Task: estimate the PBEsol+D3(BJ) result for the (010) surface of Na3AlGeSe in Ima2 (6.9 Å film).
Answer: ionization potential (IP) 2.24 eV

Q: What does SevenNet-l3i5 (machine-learned potential) give for ordered Mg0.25Cd0.75O in Pm-3m, No. 221?
A: The VRH shear modulus G is 49.95 GPa, the Young's modulus E in the Hill approximation is 132.8 GPa, the Poisson's ratio (Hill) is 0.330, the speed of sound (longitudinal, polycrystalline) is 5.362 km s⁻¹, the transverse sound velocity v_t of the polycrystalline aggregate is 2.703 km s⁻¹ and the Debye temperature from elastic constants is 384.5 K.

Task: estimate the HSE result for a (001)-oriented surface of rock-salt CsCl (slab thickness = 13.8 Å).
Answer: theoretical minimum direct energy gap 5.871 eV
Measurements on bulk CsCl (CsCl type, Pm-3m) find a band gap of 8.3 eV (mostly low-temperature values).

Task: estimate the PET-OMat-S (machine-learned potential) result for Be1 Se5 Zn4 in I-4m2, No. 119.
Answer: VRH shear modulus G 30.28 GPa, Young's modulus E in the Hill approximation 77.57 GPa, C11 105.1 GPa, C12 25.20 GPa, C13 46.21 GPa and C33 85.71 GPa

Task: estimate the GGA-PBE result for S_N (site 1 of 2) in β-Si3N4 (1 of 16 replaced).
Answer: lattice constant a 7.780 angstrom, c 2.978 angstrom, ⟨d_NN⟩ (dopant site, 3-fold coordination) 2.146 angstrom and change in cell volume per atom 4.989 %

Q: What does GGA-PBE give for a (001)-oriented surface of fcc La (slab thickness = 5.1 Å) (remark: doubtful: it includes the strain energy of another functional's geometry)?
A: The surface formation energy is 0.73 J/m^2.

Task: estimate the GGA-PBE result for Ga1 In1 S3 in R32, No. 155.
Answer: cell volume per atom 20.8 A^3/atom

Q: What does LDA give for a two-dimensional structure of Sb2 Se1 Te2 in R3m, No. 160 (N = 2 layers)?
A: The theoretical VBM–CBM gap is 0.36 eV.
As measured, bulk Sb2 Se1 Te2 (R-3m) has a band gap of 0.34 eV (296 K, optical transmission).

Task: estimate the GGA-PBE result for the (110) surface of OsRuAl4 in C2/m (5.9 Å film) (remark: doubtful: it includes the strain energy of another functional's geometry).
Answer: surface formation energy 2.30 J/m^2

Q: What does GGA-PBEsol give for Al_Ru^× (8-fold site) in Al6 Ni1 Rh2 Ru3 in C2/m, No. 12 (24-atom supercell)?
A: The average DOS within approximately ±0.4 eV of the Fermi level is 0.291 states/eV per atom.

Task: estimate the PET-OMat-S (machine-learned potential) result for C3 Ge2 Si4 Sn1 in P3m1, No. 156.
Answer: bulk modulus K 109 GPa

Task: estimate the PET-MAD-S 1.6+D3(BJ) (machine-learned potential) result for Ga_B^× in As1 B2 Ga1 Sb2 in Cm, No. 8 (30-atom supercell, referenced to the pure elements).
Answer: E_form -0.34 eV

Task: estimate the GGA-PBE result for a (110)-oriented surface of zinc-blende InSb in F-43m, No. 216 (slab thickness = 9.4 Å).
Answer: electron affinity χ 3.86 eV
Experimentally, it has an electron affinity of 4.59 eV (single crystal, (110) face, photoelectric threshold minus gap).

Task: estimate the r²SCAN result for a (100)-oriented surface of Ag3 Cs1 S2 in C2/m, No. 12 (slab thickness = 7.3 Å) (remark: doubtful: it includes the strain energy of another functional's geometry).
Answer: surface formation energy 0.48 J/m^2

Q: What does PBE+D3(BJ) give for a (110)-oriented surface of cubic CdSe in F-43m, No. 216 (slab thickness = 12.9 Å)?
A: The electron affinity χ is 4.46 eV.
Measurements on CdSe (wurtzite, P63mc) find an electron affinity of 4.95 eV (300 K).

Task: estimate the LDA result for Ge4 O16 Si2 Sn1 Ti1 in Pmm2, No. 25.
Answer: theoretical VBM–CBM gap 1.54 eV

Q: What does PET-OMAD-S (machine-learned potential) give for Rb2AgBiBr6 in P4/mmm?
A: The bulk modulus K is 22 GPa.

Task: estimate the HSE06@PBE result for rutile SnO2 in P42/mnm.
Answer: theoretical minimum direct energy gap 2.388 eV
Experimentally, it has a band gap of 3.6 eV (bulk).

Task: estimate the HSE result for In substituting for Ge (site 1 of 3) in Ge3SiO8 in P2 (1 in 6).
Answer: theoretical largest E_g near the Fermi energy 3.233 eV, theoretical HOMO-LUMO gap 0.609 eV, net μ_spin per cell 1 μ_B and maximum local spin moment 0.322 μ_B

Q: What does GGA-PBE give for a (11-20)-oriented surface of Cd1 O3 Zn2 in P3m1, No. 156 (slab thickness = 10.1 Å)?
A: The average nearest-neighbour interatomic distance is 1.988 angstrom, the height difference between the highest and lowest nuclei in the film is 9.078 angstrom and the min. internuclear distance is 1.870 angstrom.

Task: estimate the r²SCAN result for a two-dimensional structure of orthorhombic PdS2 (N = 2 layers).
Answer: electron affinity χ 4.47 eV

Q: What does r²SCAN give for Va_Al^× in Al2 N3 Sc1 in Immm, No. 71 (30-atom supercell)?
A: The mean outward relaxation of the nearest neighbours around the defect is 0.146 angstrom and the largest atomic shift in the host crystal is 0.199 angstrom.

Task: estimate the GGA-PBEsol result for a (0001)-oriented surface of hcp Ru in P63/mmc, No. 194 (slab thickness = 8.6 Å).
Answer: theoretical VBM–CBM gap 0.00 eV
Experiment gives bulk Ru (P63/mmc) a band gap of 0 eV (a metal, no gap).

Q: What does GGA-PBEsol give for a (100)-oriented surface of Se1 Te5 Zn6 in C2, No. 5 (slab thickness = 6.4 Å)?
A: The ionization potential (IP) is 5.32 eV.